Computed values

According to SevenNet-l3i5 (machine-learned potential), Ir₇Ti₂ in Fmmm has an E_f of -0.31 eV atom⁻¹.
As measured, unstrained ZnCN2 (I-42d) has a volume of 13.16 Å³/atom (293 K, diffraction). According to r2SCAN+rVV10, ZnCN2 in R-3m (+1% uniaxial strain along [1-100]) has a volume per atom of 10.6 Å³ per atom.
At the SG4 level, Zn₄Pd₃CuBa₂ in C222 (under uniaxial strain of -1% in the [100] direction) shows a calculated energy band gap of 0.00 eV.
At the DFT-r2SCAN level, In3AlSb4 in Cm shows a density ρ of 5.288 g/cm^3, an average nearest-neighbor distance ⟨d_NN⟩ of 2.758 Å, a unit-cell parameter a of 16.94 Å, a cell length b of 4.555 Å, a c of 7.886 Å and a β (conventional cell) of 117.6 deg.
At the DFT-PBEsol level, Ni₆Zr₇ in R-3m shows a volume per atom of 16.0 Å³ per atom.
At the DFT-r2SCAN level, C₂H₇N₃O₂ in P-1 (under biaxial strain of +1.2% in the (010) plane) shows an effective mass of electrons of 3.40 m₀.
At the PET-OMAD-S (machine-learned potential) level, Cd₂Rh₃Ba in P6/mmm shows an incompressibility of 108 GPa.
According to DFT-r2SCAN, W₄HfSi₃C₈ in P3m1 (under biaxial strain of +1.5% in the (0001) plane) has a unit-cell parameter a of 3.212 Å, a c of 22.39 Å, a density ρ of 9.081 g/cm^3, an average nearest-neighbor distance ⟨d_NN⟩ of 1.970 Å, a minimum distance from C to its nearest neighbors of 1.924 Å and a largest C–ligand distance in the first coordination shell of 2.209 Å.